formula; space group; system; method; result; experimental value
Al₅N₂As₃; I4̄m2, #119; keeping the Ga₅N₂As₃ lattice; HSE06; calculated band gap Eg 1.70 eV; -
VCo₂Al; Fm3̄m, #225; -; BLYP; "D(E) averaged from about 0.2 eV below to about 0.2 eV above EF 0.503 states/eV per atom; average electron speed at the Fermi level 2.398 10⁵ m/s; near-EF spin polarization 87.91 %; largest on-site spin moment 0.868 μ_B"; ordered moment = 0.92 μB (for Co)